compound & symmetry & case & theory & remark & result & measured \\
\hline
Fe4MnSi3 & Amm2 & - & PBE & - & largest atomic spin magnetic moment 2.660 μB & - \\
MgZn$_5$Se$_6$ & P3m1 & +1.6% biaxial strain parallel to (10$\bar{1}$0) & LDA & - & length of lattice vector c 19.95 angstrom; ρ 5.032 g/cc; mean nearest-neighbour (NN) spacing 2.437 angstrom; shortest bond length from Se to its first coordination sphere 2.429 angstrom; distance from Se to its farthest first-shell neighbor 2.589 angstrom; ε$_⊥$ (normal to the (10$\bar{1}$0) plane) -1.383 % & - \\
BaSr2Ta3O9 & Cmmm & - & MACE-MPA-0 (machine-learned potential) & - & compression modulus 175 GPa & - \\
SiGe & Imm2 & +0.8% uniaxial strain along [100] & PET-MAD-S 1.6 (machine-learned potential) & - & strain energy per atom 0.529 meV per atom; tension-positive uniaxial stress 0.979 GPa & - \\
HgAlO$_2$ & R$\bar{3}$m & - & r2SCAN & - & ρ 9.268 g/cc; mean nearest-neighbour (NN) spacing 2.145 angstrom; lattice parameter a 2.882 angstrom; length of lattice vector c 19.40 angstrom; mean distance d$_{avg}$ of the 12 nearest atoms from the Hg site 2.850 angstrom & - \\
ScAgC2 & P4/nmm & at 2 GPa & PBE & - & relative volume variation -1.609 % & - \\
IrCo$_2$Ni & R$\bar{3}$m & - & PBEsol & not the ground state; doubtful: it includes the strain energy of another functional's geometry & formation energy from the elements 0.11 eV per atom & - \\
PbBaZr$_2$O$_6$ & P4/mmm & - & HSE06 & - & computed bandgap energy 4.58 eV & - \\
ordered PbS$_{0.5}$Se$_{0.5}$ & P4/nmm & [100], [001] shear strain component = +2.25% & r2SCAN+rVV10 & - & lowest optical phonon frequency at Γ (imaginary shown as negative) 11.68 1/cm & - \\
Nb$_2$VN$_3$ & C2/m & +1% biaxial strain parallel to (001) & r2SCAN & - & average DOS within approximately ±0.4 eV of the Fermi level 0.262 states/eV per atom; strain energy per atom 3.833 meV per atom; ⟨σ$_∥$⟩ (tension positive) 6.383 GPa & - \\
SrPbZrTiO6 & P4mm & - & MACE-MPA-0 (machine-learned potential) & - & formation energy from the elements -2.93 eV per atom & - \\
CSi2 & P3m1 & - & PET-OMat-S (machine-learned potential) & - & elastic modulus C$_{44}$ 74.21 GPa & - \\
PX-phase lead titanate & - & +2.25% biaxial strain parallel to (001) & PBE & - & computed minimum direct energy gap 2.473 eV & - \\
Y2MnCoO6 & P-6m2 & - & PBEsol & not the ground state & average DOS within approximately ±0.2 eV of the Fermi level 0.444 states/eV per atom; spin polarization near the Fermi level -71.05 %; largest atomic spin magnetic moment 3.006 μB & - \\
LiPZr$_2$O$_6$ & P4/mmm & - & AM05 & - & atomic volume 13.3 Å3/atom & - \\
W3MoTe8 & Pmm2 & -1.5% biaxial strain in the (010) plane & HSE06@PBE & - & computed bandgap energy 1.10 eV & - \\
Mo3ReS5Se3 & P3m1 & - & optB88-vdW & - & average DOS within approximately ±0.4 eV of the Fermi level 0.253 states/eV per atom; largest atomic spin magnetic moment 0.001 μB & - \\
lead selenide & - & 2D slab, under an in-plane biaxial strain of +2% & HSE06 & - & computed minimum direct energy gap 1.819 eV & - \\
rock-salt lanthanum antimonide & Fm$\bar{3}$m & -1% biaxial strain parallel to (001) & PBEsol & - & atomic volume 32.9 Å3/atom & unstrained LaSb (Fm-3m): volume = 34.17 Å³/atom (diffraction) \\
ordered InP$_{0.75}$As$_{0.25}$ & R3m & -2% biaxial strain parallel to (0001) & PBEsol & - & strain energy per atom 9.009 meV per atom; ⟨σ$_∥$⟩ (tension positive) -2.814 GPa & - \\
TiTa$_3$Nb$_2$C$_3$ & Cm & +1% biaxial strain parallel to (001) & PET-OMat-S (machine-learned potential) & - & atomic volume 14.1 Å3/atom & - \\
PbSi$_3$C$_4$ & Pmm2 & - & PBE0 & - & computed bandgap energy 2.19 eV & - \\
WTeO$_6$ & P4mm & - & PBE & doubtful: it includes the strain energy of another functional's geometry & formation energy from the elements -1.42 eV per atom & - \\
RbBiO2 & R-3m & - & PBE+D3(BJ) & - & atomic volume 19.0 Å3/atom & - \\
AlAgCu$_2$ & P$\bar{3}$m1 & - & WC & doubtful & average DOS within approximately ±0.2 eV of the Fermi level 0.278 states/eV per atom & - \\
B$_4$Al$_2$P$_5$As & Pmm2 & - & r2SCAN & - & computed bandgap energy 0.28 eV & - \\
selenium & P3$_1$21 & +2% [0001] uniaxial strain & optB88-vdW & - & atomic volume 26.8 Å3/atom & unstrained Se (P3121): volume = 27.26 Å³/atom (diffraction) \\
SiGeN$_2$O & Cc & +2% [100] uniaxial strain, lateral dimensions fixed & PBE & - & mean nearest-neighbour (NN) spacing 1.713 angstrom; shortest bond length from Ge to its first coordination sphere 1.791 angstrom; distance from Ge to its farthest first-shell neighbor 1.853 angstrom & - \\
Ag3In2Sn & P4/mmm & +0.75% uniaxial strain along [100] & r2SCAN & - & atomic volume 20.9 Å3/atom & - \\
Cs$_2$BaTiS$_4$ & P$\bar{3}$m1 & - & PBE & - & atomic volume 30.3 Å3/atom & - \\
ordered Ga$_{0.25}$Al$_{0.75}$Sb & Pmm2 & under an applied pressure of 4 GPa & LAK & - & computed bandgap energy 0.00 eV & - \\
NaLiAg$_2$In$_4$S$_8$ & C2 & - & PBEsol & - & lattice parameter a 8.311 angstrom; lattice parameter b 11.17 angstrom; length of lattice vector c 8.320 angstrom; ρ 4.133 g/cc; mean nearest-neighbour (NN) spacing 2.481 angstrom; conventional unit cell angle β 90.03 degrees & - \\